Calculations on terbium tetraboride (P4/mbm, #127) with LAK yield an a-axis length of 7.130 Å and a c-axis length of 4.043 Å. Measurements on TbB4 (P4/mbm) find a = 7.12, c = 4.031 Å (diffraction). With revPBE+D3, we obtain for rock-salt potassium bromide (Fm-3m, #225) a compressional wave velocity v_p of 3.01 km/s, a transverse elastic wave velocity of 1.68 km/s and a Debye characteristic temperature of 159 K. When it is measured, the longitudinal speed of sound is 3.032 km/s (NaCl structure, polycrystal, derived from elastic constants and density, VRH average), the transverse speed of sound is 1.7 km/s (at 298 K) and the Debye temperature is 174 K (calorimetric, limit T to 0 K). With rVV10, we obtain for Eu2ZnGe2OS6 (P-421m, #113) a ΔH_f of -1.30 eV/atom. Calculations on Bi3O4Cl (C2/c, #15) (r2SCAN-optimized structure) with HSE06 with spin-orbit coupling yield a theoretical direct band gap of 3.36 eV. With BLYP, we obtain for gadolinium orthoaluminate perovskite (Pnma, #62) a ΔH_f of -3.39 eV/atom. When it is measured, the formation enthalpy is -1785 kJ/mol (perovskite, 298 K). Calculations on berndtite (stannic sulfide) (P-3m1, #164) with HSE06 yield a mean atomic volume of 27.1 Å3/atom. With HSE06, we obtain for alpha-tin(II) oxide (P4/nmm, #129) a ΔH_f of -1.21 eV/atom. In the lab, SnO (P4/nmm) shows a formation enthalpy of -285.8 kJ/mol (298 K, Barin thermochemical tables). Calculations on double perovskite barium nickel tungstate with BLYP (remark: in its own antiferromagnetic order) yield a magnetization M of 0.00 Bohr magnetons per atom. Calculations on KGaSnSe4 (I222) with BLYP yield a ΔH_f of -0.73 eV/atom. With PBE0, we obtain for thallium cadmium iodide (Tl4CdI6) (P4/mnc, #128) a theoretical direct band gap of 3.52 eV. Measurements on Tl4CdI6 (P4/mnc) find a band gap of 2.8 eV (direct). Calculations on iron vanadium oxide (FeV2O4) (Fd-3m, #227) with vdW-DF3-opt2 yield a μ_spin(Fe) of 3.05 Bohr magnetons and a μ_spin(V) of 1.45 Bohr magnetons. In the lab, it shows an ordered moment of 0.85 μB (spinel, for V). Calculations on orthorhombic lanthanum iron oxide with vdW-DF2 yield a theoretical direct band gap of 0.67 eV.